Computed values

Calculations on Ga2CuGeO6 (space group P1, #1) with r2SCAN meta-GGA yield a magnetization of 0.12 T.

With r2SCAN+U, we obtain for Pu2Br3F (space group C2/m) a magnetization of 0.81 T.

With r2SCAN meta-GGA, we obtain for YNb2Co9 (space group R-3m) a magnetization of 1.05 T and a spin polarization of the density of states at the Fermi level of -49 %.

With r2SCAN+U, we obtain for Sr2CeTaO6 (space group P21/c) a magnetization of 0.078 T.

Calculations on MnZrP (space group Pnma, #62) with r2SCAN meta-GGA yield a magnetization of 0.55 T and a spin polarization of the density of states at the Fermi level of -29 %. In the lab, it shows a net moment of 0.633 μB/atom (at 50 K, by magnetometry, on a single crystal).

With r2SCAN meta-GGA, we obtain for ZnPt6Ru (space group P4/mmm, #123) a magnetization of 0.37 T and a spin polarization of the density of states at the Fermi level of 3 %.

With r2SCAN meta-GGA, we obtain for ZrTa2Mn3 (space group P4/mmm) a magnetization of 0.051 T and a spin polarization of the density of states at the Fermi level of -57 %.

With r2SCAN meta-GGA, we obtain for Mn5CsS8 (space group P1, #1) a magnetization of 0.16 T.

Calculations on Cs2PdNp3O12 (space group R-3m) with r2SCAN+U yield a magnetization of 0.037 T.

With r2SCAN+rVV10, we obtain for Ac2CeTl3Te6 (space group C2/m, #12) a magnetization of 0.025 T.

Calculations on Ce2Fr5F12 (space group C2/m, #12) with r2SCAN+U yield a magnetization of 0.027 T and a spin polarization of the density of states at the Fermi level of 100 %.

Calculations on ZnCo4Si3 (space group R3, #146) with r2SCAN meta-GGA yield a magnetization of 0.29 T and a spin polarization of the density of states at the Fermi level of -44 %.

With r2SCAN meta-GGA, we obtain for GaScY (space group P-62m, #189) a magnetization of 0.19 T and a spin polarization of the density of states at the Fermi level of 57 %.

Calculations on V4TiCoO12 (space group C2, #5) with r2SCAN+U yield a magnetization of 0.048 T.

Calculations on TlWP2O8 (space group P-1, #2) with r2SCAN+U yield a magnetization of 0.066 T.

Calculations on Ni3Cs2F8 (space group C2/m, #12) with r2SCAN+U yield a magnetization of 0.10 T.